Simulation summary

At the HSE06 level, Mg substituting for Si (site 1 of 8) in monoclinic ordered Ge0.2Si0.8 (Cm, #8) (1 in 24) shows a calculated maximum bandgap in the neighbourhood of the Fermi energy of 0.387 eV and a calculated highest occupied to lowest unoccupied eigenvalue gap of 0.000 eV. When Ge0.2Si0.8 (alloy, amorphous) is measured, the optical gap is 1.62 eV (film, hydrogenated (a-Si1-xGex:H), glow discharge).
At the PBEsol level, the (010) surface of Sc2S3 (C2/m) (5.5 Å film) shows a calculated smallest valence-to-conduction band gap at the same k-point of 1.439 eV. As measured, bulk Sc2S3 (Fddd) has a band gap of 2.8 eV.
At the SevenNet-l3i5 (machine-learned potential) level, monoclinic IrCS4 (P21/c, #14) shows a minimum optical phonon frequency ω_min at the Γ point (imaginary modes negative) of 45.23 1/cm.
At the AM05 level, Hg substituting for Cd in tetragonal CdGa2GeN4 (I-4, #82) (under +1.5% of biaxial strain in the (001) plane, 1 in 4) (remark: doubtful: it includes the strain energy of another functional's geometry) shows a substitution energy of 0.63 eV.
At the HSE06 level, the (001) surface of LiScO2 (P41212) (4.9 Å film) shows a VBM depth below vacuum of 5.72 eV.
According to rev-vdW-DF2, a sheet of SnPt3S2Se6 (P2/m) (1 layer) has a VBM depth below vacuum of 5.60 eV.
According to r2SCAN, cubic ordered CaSe0.75S0.25 (Pm-3m, #221) has a Hill-averaged shear modulus G_H of 34.69 GPa, an aggregate Young's modulus Y (VRH) of 85.58 GPa, an enthalpy of mixing ΔH_mix from the Fm-3m end members CaS and CaSe of 12.05 meV atom⁻¹, a ν (Hill average) of 0.234, a polycrystalline longitudinal sound velocity of 5.338 km s⁻¹ and a v_t (polycrystal) of 3.148 km s⁻¹.
According to PBE, BaZn2 (Imma) has an a-axis length of 4.557 Å, a length of lattice vector b of 7.764 Å, a length of lattice vector c of 9.673 Å, a mass density of 5.203 g/cm3, a mean nearest-neighbour (NN) spacing of 2.884 Å and a minimum interatomic distance of 2.557 Å.
According to r2SCAN, a (111) slab of Si (9.5 Å film, hydrogen-capped) has a calculated band gap E_g of 1.37 eV. Experiment gives bulk Si (Fd-3m) a band gap of 1.1 eV (bulk).
At the PBEsol level, a (11-20) slab of trigonal In2GaPAs2 (P3m1, #156) (4.2 Å film) (remark: doubtful: it includes the strain energy of another functional's geometry) shows a γ_surf of 0.49 J m-2.
At the r2SCAN level, cubic ordered Sn0.75Si0.25C (P-43m, #215) shows a calculated band gap E_g of 2.00 eV.
At the r2SCAN level, m-HfO2 shows an average volume per atom of 11.5 Å3/atom. In the lab, it shows a volume of 11.53 Å³/atom (diffraction).
At the LDA level, a two-dimensional (2D) nanosheet of trigonal HfSTe (P3m1, #156) (3 layers) (remark: doubtful) shows a WF of 4.94 eV.
At the PBE level, a (100) slab of orthorhombic K2S3 (Cmc21, #36) (14.7 Å film) shows a VBM depth below vacuum of 4.70 eV.
At the MACE-MPA-0 (machine-learned potential) level, Ge2BiSb3Te8 (Pm) shows an average volume per atom of 30.9 Å3/atom.
At the PBEsol level, CuInSe2 (P-4m2) shows a bulk modulus B of 64 GPa. Experiment gives CuInSe2 (I-42d) a bulk modulus of 75 GPa.